monoclinic Cu2NiO2 (C2/c, No. 15), parallel spins by LDA+U → total magnetic moment per atom 0.40 μB/atom
SrAlGeH (P3m1), +2% biaxial strain in the (10-10) plane, other dimensions held by PBEsol (remark: without LO-TO splitting) → highest Γ-point phonon frequency 1202 cm⁻¹ [expt.: unstrained SrAlGeH (P3m1): highest zone-centre phonon = 1220 cm⁻¹ (powder, FT-IR absorption in a KBr pellet)]